{"compound": "RuCo", "space_group": "#166", "method": "PBEsol", "V/N [Å³/atom]": 11.9}
{"compound": "MnS2", "space_group": "#227", "method": "rev-vdW-DF2", "V/N [Å³/atom]": 17.4, "measured": "MnS2 (Pa-3): volume 18.76 Å³/atom (diffraction)"}
{"compound": "Si", "space_group": "Ia-3", "method": "WC", "V/N [Å³/atom]": 18.0, "measured": "volume 18.26 Å³/atom (diffraction)"}
{"compound": "WCr3O12", "space_group": "#6", "method": "rVV10", "V/N [Å³/atom]": 12.2}
{"compound": "ZrNbO4", "space_group": "P4/mmm", "method": "PBE", "V/N [Å³/atom]": 10.8}
{"compound": "Au3Ag4In5", "space_group": "#8", "system": "biaxial ε∥ = -0.75%, (010) plane", "method": "optB88-vdW", "V/N [Å³/atom]": 20.9}
{"compound": "inverse spinel Fe3O4", "method": "AM05+U", "V/N [Å³/atom]": 10.4, "measured": "volume 10.57 Å³/atom (diffraction)"}
{"compound": "Sr2TiNbO6", "space_group": "P4/mmm", "system": "+0.8% uniaxial strain along [001]", "method": "PBEsol", "V/N [Å³/atom]": 12.5}
{"compound": "FeTa2VO8", "space_group": "#44", "method": "PBE+U", "V/N [Å³/atom]": 11.5}
{"compound": "MgZnSe2", "space_group": "#160", "system": "biaxial ε∥ = -0.75%, (0001) plane", "method": "PET-MAD-S 1.6 (machine-learned potential)", "V/N [Å³/atom]": 24.2}
{"compound": "CoNiSi4", "space_group": "#166", "system": "uniaxial [0001] strain of -0.75%", "method": "PBEsol", "V/N [Å³/atom]": 12.6}
{"compound": "CdZnSe2", "space_group": "#160", "method": "PBEsol", "V/N [Å³/atom]": 25.2}
{"compound": "In2GaPAs2", "space_group": "#8", "system": "uniaxial [001] strain of -0.5%", "method": "MACE-MPA-0 (machine-learned potential)", "V/N [Å³/atom]": 26.6}
{"compound": "Hf3Nb2Cr3N8", "space_group": "#6", "system": "biaxial ε∥ = +1.5%, (100) plane", "method": "CHGNet 0.3.0 (machine-learned potential)", "V/N [Å³/atom]": 10.5}
{"compound": "KLi3GeO4", "space_group": "#2", "system": "biaxial ε∥ = -1.5%, (001) plane", "method": "PBEsol", "V/N [Å³/atom]": 10.9}
{"compound": "C15 ZrV2", "space_group": "#227", "method": "SevenNet-l3i5 (machine-learned potential)", "V/N [Å³/atom]": 16.6, "measured": "volume 17.01 Å³/atom (diffraction)"}
{"compound": "TaNb2AsO10", "space_group": "#6", "method": "r2SCAN", "V/N [Å³/atom]": 15.3}
{"compound": "In3Ga3N4As2", "space_group": "#8", "system": "biaxial ε∥ = +2%, (001) plane", "method": "PBEsol", "V/N [Å³/atom]": 17.1}
{"compound": "galena (PbS)", "space_group": "#225", "system": "uniaxial [001] strain of +1.6%", "method": "r2SCAN", "V/N [Å³/atom]": 26.9, "measured": "unstrained PbS (Fm-3m): volume 25.86 Å³/atom (120 K, diffraction)"}
{"compound": "CoPtPd", "space_group": "#156", "method": "EAM (force field)", "V/N [Å³/atom]": 13.6}
{"compound": "MgZnO2", "space_group": "#156", "system": "biaxial ε∥ = -1%, (0001) plane", "method": "MACE-MPA-0 (machine-learned potential)", "V/N [Å³/atom]": 12.1}
{"compound": "cubic GeTe", "space_group": "#225", "method": "r2SCAN", "V/N [Å³/atom]": 26.5, "measured": "volume 27.27 Å³/atom (diffraction)"}
{"compound": "Mg2Zn2S3Se", "space_group": "#156", "method": "PBE", "V/N [Å³/atom]": 23.0}
{"compound": "HfPtSe4", "space_group": "#10", "system": "external pressure of 8 GPa", "method": "r²SCAN+D3(BJ)", "V/N [Å³/atom]": 20.2}
{"compound": "Mn2FeNi9", "space_group": "#123", "method": "MEAM (force field)", "V/N [Å³/atom]": 11.3}
{"compound": "TaRuN2", "space_group": "#187", "method": "PBE", "V/N [Å³/atom]": 10.8}
{"compound": "AuCu3-type LaPb3", "method": "PET-OMAD-S (machine-learned potential)", "V/N [Å³/atom]": 29.5, "measured": "volume 30.16 Å³/atom (diffraction)"}
{"compound": "LiW6Se8", "space_group": "R-3", "method": "PET-OMAD-S (machine-learned potential)", "V/N [Å³/atom]": 19.9}
{"compound": "ZrTiN2", "space_group": "#65", "method": "r2SCAN", "V/N [Å³/atom]": 10.9}
{"compound": "La2RuAlO6", "space_group": "#123", "method": "PBEsol", "V/N [Å³/atom]": 11.4}
{"compound": "HgCd3S3Se", "space_group": "#156", "method": "Stillinger-Weber (force field)", "V/N [Å³/atom]": 25.6}
{"compound": "CoNi2Cu3Sn2", "space_group": "#6", "system": "uniaxial [100] strain of +3%", "method": "PBEsol", "V/N [Å³/atom]": 13.1}